GGA-PBE predicts that tetragonal PbTiO3 (P4mm) (+2.4% uniaxial strain along [100]) has a cell volume per atom of 14.0 Å^3/atom. Experimentally, unstrained PbTiO3 (P4mm) has a volume of 12.62 Å³/atom (298 K, diffraction).

r²SCAN predicts that C15 YNi2 has a bulk modulus of 128 GPa.

rigid-ion Morse (force field) gives GeSi2O6 (C2) (-2% equibiaxial strain in (001)) a strain energy of 2.627 meV atom⁻¹ and an average in-plane stress (σ_xx + σ_yy)/2 (tensile > 0) of -1.590 GPa.

revPBE gives beta-MoSi2 a cell volume per atom of 13.7 Å^3/atom. As measured, MoSi2 (I4/mmm) has a volume of 13.42 Å³/atom (diffraction).

GGA-PBEsol gives KCo2Al9 intermetallic (P6/mmm) a cell volume per atom of 17.5 Å^3/atom.

r²SCAN predicts that the titanium niobium nitride Ti3Nb2N5 (Immm) (+1% equibiaxial strain in (001)) has a largest N–ligand distance in the first coordination shell of 2.218 Å and an out-of-plane strain normal to (001) of -0.807 %.

GGA-PBEsol gives the zirconium niobium boride ZrNbB4 (P6/mmm) an enthalpy of formation of -0.94 eV per atom.

PBE+D3 predicts that CaGa4O7 (C2/c) (-1% biaxial strain in the (001) plane) (remark: doubtful) has an orientationally averaged effective hole mass (harmonic average) of 1.782 mₑ.

GGA-PBEsol predicts that NbZr3O8 (P-4m2) (-2% biaxial strain in the (001) plane) has an average in-plane stress (σ_xx + σ_yy)/2 (tensile > 0) of -12.33 GPa.

vdW-DF gives FeSi (Pm-3m) (remark: doubtful) a DOS within ~0.2 eV of E_F of 0.216 states/eV per atom and an average Fermi velocity of 2.886 10⁵ m/s.

HSE06@PBE predicts that Na2ZnSiO4 (Pc) (+1.2% biaxial strain in the (001) plane) has a calculated minimum direct energy gap of 5.242 eV.

GGA-PBE gives the barium lanthanum tantalum oxide Ba2LaTaO6 (Amm2) a cell volume per atom of 18.4 Å^3/atom.

SevenNet-l3i5 (machine-learned potential) predicts that Eu2PtAu (Fm-3m) (+2.4% biaxial strain in the (001) plane) has a strain energy of 6.850 meV atom⁻¹ and an average in-plane stress (σ_xx + σ_yy)/2 (tensile > 0) of 1.815 GPa.

GGA-PBE predicts that the niobium zirconium titanium silicide NbZr2TiSi4 (Pm) has a cell volume per atom of 16.5 Å^3/atom.

r²SCAN gives PbTiO2Te (P4/mmm) a cell volume per atom of 18.6 Å^3/atom.

DFT-LDA gives ordered Ga0.5Al0.5P (P-4m2) a cell volume per atom of 20.1 Å^3/atom.